Crystal	Space group	Case	Functional	Remark	Result	experiment
lanthanum yttrium niobium oxide LaYNb<sub>2</sub>O<sub>8</sub>	C2, monoclinic	substitutional tantalum on the niobium site (TaNb) (site 2 of 2), 1 out of 4	MACE-MPA-0 (machine-learned potential)	-	substitution energy E<sub>sub</sub> -0.91 eV	-
ordered Ba<sub>0.5</sub>Sr<sub>0.5</sub>Si<sub>2</sub>	I-4m2, tetragonal	-	PBE+D3(BJ)	-	DOS within ~0.2 eV of E<sub>F</sub> 0.294 states/eV per atom	-
ordered W<sub>0.5</sub>Mo<sub>0.5</sub>TeS	-	2D form	rSCAN	doubtful: it includes the strain energy of another functional's geometry	ΔH<sub>f</sub> -0.58 eV/atom	-
rubidium lanthanum fluoride RbLaF<sub>4</sub>	R-3m, rhombohedral	-	PBEsol+D3(BJ)	-	G<sub>VRH</sub> 25.47 GPa; Hill-averaged Young's modulus 65.42 GPa; c<sub>11</sub> 97.72 GPa; c<sub>12</sub> 44.20 GPa; c<sub>13</sub> 27.88 GPa	-
Ru2IrCo	I4/mmm	(100) surface, 5.6 Å film	SevenNet-l3i5 (machine-learned potential)	-	surface energy σ 2.97 J/m^2	-
ordered AlAs<sub>0.25</sub>Sb<sub>0.75</sub> (11-20)	R3m, rhombohedral	4.3 Å thick	PBEsol	-	EA 3.80 eV	-
Si4Sn3Ge	Fmm2	-	PBE	-	calculated E<sub>gap</sub> 0.00 eV	-
ordered In<sub>0.5</sub>Ga<sub>0.5</sub>P<sub>0.5</sub>As<sub>0.5</sub>	R3m, rhombohedral	+1.5% biaxial strain in the (0001) plane, indexed on the ordered cell	MS2	-	calculated widest DOS gap near the Fermi level E<sub>F</sub> 0.333 eV; calculated HOMO-LUMO energy gap ΔE<sub>HL</sub> 0.333 eV	-
Ba2HF3	R3m	-	PBEsol	-	lattice parameter a 4.368 angstrom; lattice parameter c 21.38 angstrom; volumetric mass density 4.691 g/cc; average nearest-neighbor distance 2.670 angstrom; smallest interatomic separation 2.667 angstrom	-
AgAl intermetallic	Pmmn, orthorhombic	neutral silver vacancy (VAg), (010)-oriented, in-plane biaxial strain of -1.2%, supercell size 32 atoms	PBE	-	DOS within ~0.4 eV of E<sub>F</sub> 0.284 states/eV per atom	-
ordered PbS<sub>0.5</sub>Se<sub>0.5</sub> (110)	P4mm, tetragonal	15.3 Å thick	HSE06	-	EA 3.48 eV	-
Fe6AlAsN2	I-42m	neutral Al-on-Fe antisite (13-fold site), 40-atom cell, from the pure elements	PBE	-	ΔE<sub>f</sub> 0.68 eV	-
CoNiAl<sub>2</sub> intermetallic	-	slab model of the (110) surface, ca. 10 Å thick, outermost aluminum exchanged for indium	LDA	-	work function φ 4.42 eV	-
ScInGa2Al2N6	Cm	-	rSCAN	doubtful: it includes the strain energy of another functional's geometry	ΔH<sub>f</sub> -1.01 eV/atom	-
ordered Sn<sub>0.25</sub>Ge<sub>0.625</sub>Si<sub>0.125</sub>	I-4, tetragonal	substitutional aluminum on the silicon site (AlSi), 1 out of 4	PET-OMat-S (machine-learned potential)	-	substitution energy E<sub>sub</sub> -0.02 eV	-
Ga<sub>2</sub>AlPAs<sub>2</sub>	I-4m2, tetragonal	neutral aluminum antisite on the phosphorus site (AlP), +2% biaxial strain in the (001) plane of the ordered structure, 30-atom supercell, referenced to the pure elements	RPBE	doubtful: it includes the strain energy of another functional's geometry	ΔE<sub>f</sub> 2.60 eV	-
rutile-type zirconium dioxide	-	neutral oxygen vacancy (VO), 24-atom host supercell	PBE	-	calculated widest DOS gap near the Fermi level E<sub>F</sub> 2.566 eV; calculated HOMO-LUMO energy gap ΔE<sub>HL</sub> 0.634 eV	undoped ZrO2 (P21/c): band gap 5.5 eV
InGa3Te2Se2	P3m1	neutral In interstitial, 32-atom cell, from the pure elements	PBE+D4	doubtful: it includes the strain energy of another functional's geometry	ΔE<sub>f</sub> 1.53 eV	-
potassium tin chloride KSn<sub>2</sub>Cl<sub>5</sub>	I4/mcm, tetragonal	substitutional indium on the tin site (InSn), x_In = 25%	HSE06	-	calculated widest DOS gap near the Fermi level E<sub>F</sub> 1.632 eV; calculated HOMO-LUMO energy gap ΔE<sub>HL</sub> 1.185 eV; cell spin magnetic moment 1 μB; largest atomic spin magnetic moment 0.275 μB	-
ordered Sc<sub>0.5</sub>Al<sub>0.5</sub>Hf<sub>1.5</sub>Zr<sub>0.5</sub>N	P3m1, trigonal	-	PBE	doubtful: it includes the strain energy of another functional's geometry	energy relative to the composition-weighted average of ScHf<sub>4</sub>AlN<sub>2</sub> and ScZr<sub>4</sub>AlN<sub>2</sub> in their P-6m2 forms -1.429 meV/atom	-
In<sub>3</sub>P<sub>2</sub>As (11-20)	P3m1, trigonal	6.3 Å thick	PBE+D3	-	EA 4.57 eV	-
t-hafnia	-	substitutional yttrium on the hafnium site (YHf), doped at 1 in 8, biaxially strained by +0.75% in the (001) plane	r²SCAN+rVV10	doubtful: it includes the strain energy of another functional's geometry	substitution energy E<sub>sub</sub> 2.52 eV	-
indium gallium arsenide In<sub>2</sub>GaAs<sub>3</sub>	P3m1, trigonal	(11-20) slab, 8.4 Å thick	PBEsol	-	surface energy σ 0.54 J/m^2	-
Al2BP3	I-4m2	neutral P interstitial, 30-atom cell, from the pure elements	PET-OMat-S (machine-learned potential)	-	ΔE<sub>f</sub> 0.49 eV	-